Calculated properties

Mo6Sc2CuBiO24 (P21)
functional: r²SCAN
ρ_calc: 3.91 g/cm3
energy relative to the most stable decomposition products: 31 meV per atom
cohesive energy (E_coh): 5.61 eV/atom

Rb8Hg4AlVSi2Te16 (P-42m)
functional: r2SCAN+rVV10
formation energy: -0.7 eV/atom

GaNaTe2 (I4/mcm)
functional: HSE06
theoretical smallest direct band-gap energy Eg,dir: 1.04 eV
theoretical electronic band gap Eg with SOC included: 0.76 eV

Co3AgO6(001) (Cmcm)
functional: r²SCAN
E_surf: 0.4 J/m^2

Ni3In2Sb (P3m1)
functional: r²SCAN
ρ_calc: 8.54 g/cm3
cohesive energy (E_coh): 3.74 eV/atom
total density of states (TDOS) at EF: 0.438 per eV per atom

Be2CaN2 (I4/mcm)
functional: r²SCAN
volume per atom: 10 Å³ per atom
expt.: volume 10.64 Å³/atom (diffraction)

CsAuIn4 (P4/nmm)
functional: r2SCAN+rVV10
ρ_calc: 7.26 g/cm3
energy relative to the most stable decomposition products: 42 meV per atom
cohesive energy (E_coh): 2.78 eV/atom
total density of states (TDOS) at EF: 0.41 per eV per atom

SnHf2K2O7 (Pnma)
functional: r²SCAN
volume per atom: 14 Å³ per atom

Th3La2O(010) (C2/m)
functional: r²SCAN
work function: 2.8 eV

Ac2MgHfTe6 (P21/c), (11-1) surface
functional: r2SCAN+rVV10
E_surf: 0.6 J/m^2

Ni2CdO4 (I41/amd)
functional: HSE06
energy relative to the most stable decomposition products: 62 meV per atom

PbZn3S4 (I-42m)
functional: HSE06
theoretical VBM–CBM gap: 2.2 eV

CuPt2Rh (P4/mmm)
functional: r²SCAN
shear modulus G: 97 GPa
Young's modulus (Y): 256 GPa

MgSi24As28 (C2/m)
functional: HSE06
theoretical VBM–CBM gap: 0.7 eV

FeMgLaBaO5 (P4mm)
functional: HSE06
largest local moment: 3.76 μ_B
saturation magnetisation μ_0M_s: 0.00 T
energy change from FM to the most stable non-FM ordering: -154 meV per magnetic atom

ThHf2O6 (C2/m)
functional: HSE06
theoretical VBM–CBM gap: 6.7 eV

CaS (P63/mmc)
functional: r²SCAN
ρ_calc: 2.59 g/cm3
energy relative to the most stable decomposition products: 17 meV per atom
cohesive energy (E_coh): 4.96 eV/atom
expt.: CaS (Fm-3m): cohesive energy 222 kcal/mol (six-coordinate structure); CaS (oldhamite, Fm-3m): density 2.602 g/cm³ (at STP)

Mg3Sr2Se5 (C2/m)
functional: DD-RSH-CAM with spin-orbit coupling
theoretical minimum direct energy gap less the fundamental gap with the dielectric-dependent range-separated hybrid DD-RSH-CAM: 0.00 eV

Zr6ZnSb2 (P-62m), (10-10) surface
functional: r²SCAN
E_surf: 1.7 J/m^2

ScClF2 (Cmcm)
functional: HSE06+D3
theoretical VBM–CBM gap: 5.9 eV

Zr2RhPt7 (Cmmm)
functional: r²SCAN
formation energy: -0.9 eV/atom

V2Cr2Tl3NaCl12 (P1)
functional: r²SCAN
K0: 15 GPa

AcNi2B2C (I4/mmm), (112) surface
functional: RPBE
hydrogen adsorption energy calculated with the RPBE functional: -0.50 eV

Be2Pt3La (Cmmm), neutral missing Pt atom (VPt)
functional: r2SCAN with the RPA's correction
RPA-corrected E_f(V_Pt): 1.85 eV

Mg2P7Br (P-31m)
functional: DD-r2SCANH with spin-orbit coupling
theoretical VBM–CBM gap: 3.9 eV

Ir8Sc5Lu5Si20 (Amm2)
functional: r²SCAN
formation energy: -0.9 eV/atom

ordered RbNa0.25Li0.75O (Cm)
functional: HSE06
theoretical smallest direct band-gap energy Eg,dir: 3.66 eV

TcVNiO7 (P-3)
functional: r2SCAN+U+rVV10
shear modulus G: 41 GPa
Young's modulus (Y): 99 GPa

ThOTe (P4/nmm)
functional: r²SCAN
magnetic moment: 0.0 μ_B/atom

Tc3Ge5 (Pnna)
functional: r²SCAN
formation energy: -0.2 eV/atom

CrMnSrCsN4 (Pbcm)
functional: PBEsol
shear modulus G: 20 GPa
Young's modulus (Y): 53 GPa

ZrMgAs2(10-12) (P63mc)
functional: r²SCAN
E_surf: 0.9 J/m^2